DFT results

PBE+U predicts that monoclinic TlNb2VO8 (space group C2/c) has a V/N of 12 Å3/atom.
DFT (LDA) gives hexagonal WSeS (space group P-6m2) (+1.2% (0001) biaxial strain) a theoretical electronic band gap of 0.5 eV. Experimentally, WSeS (P3m1) has an optical gap of 1.89 eV (film, 1 layer, 4 K, reflectance contrast and photoluminescence).